Calculated properties

Within HISS+SOC, BaRhSi3 in I4mm is found to have a calculated E_gap of 0.00 eV.
Within DFT (PBEsol), ScMoN3 in Ama2 (+4.5% biaxial strain in the (100) plane) is found to have a calculated E_gap of 0.94 eV.
Within r2SCAN-L, Pd2InHf in P4/mmm (on the lattice of Pd2InAl) is found to have a calculated E_gap of 0.00 eV. Experimentally, unstrained Pd2InHf (Heusler, Fm-3m) has a band gap of 0 eV (a metal, no gap).
BaSb2B2O7 in R32 was studied in mTASK, where its calculated E_gap equals 3.53 eV.
Within DFT (PBEsol), Zr3W3Ge2Si in P-62m is found to have a calculated E_gap of 0.00 eV.
SnGeTe2 in Pm was studied in LDA (VWN) (remark: doubtful), where its calculated E_gap equals 0.00 eV.
HfGe in Cmcm was studied in DFT (r2SCAN), where its calculated E_gap equals 0.00 eV. As measured, HfGe (Pnma) has a band gap of 0 eV (metallic, no gap).
Sr2MgSe3 in P-3m1 (on the lattice of Sr2MgS3) was studied in DD-r2SCANH, where its calculated E_gap equals 3.31 eV.
Cs5K3S2Se2 in Cm (-1.2% uniaxial strain along [100]) was studied in optB88-vdW, where its calculated E_gap equals 1.73 eV.
Within hybrid DFT (HSE06), Na2MnSnS4 in I-4 (+3% biaxial strain in the (001) plane) is found to have a calculated E_gap of 2.91 eV. As measured, unstrained NaSn0.5Mn0.5S2 (alloy, trigonal, R-3m) has a band gap of 0.7 eV.
TaNbMo6 in P4/mmm was studied in DFT-LDA, where its calculated E_gap equals 0.00 eV.
Ta2GeSi3 in P4/nmm (on the lattice of W2GeSi3) was studied in hybrid DFT (HSE06), where its calculated E_gap equals 0.00 eV. In experiments on unstrained TaGe0.5Si1.5 (alloy), the band gap is 0 eV (metallic, no gap).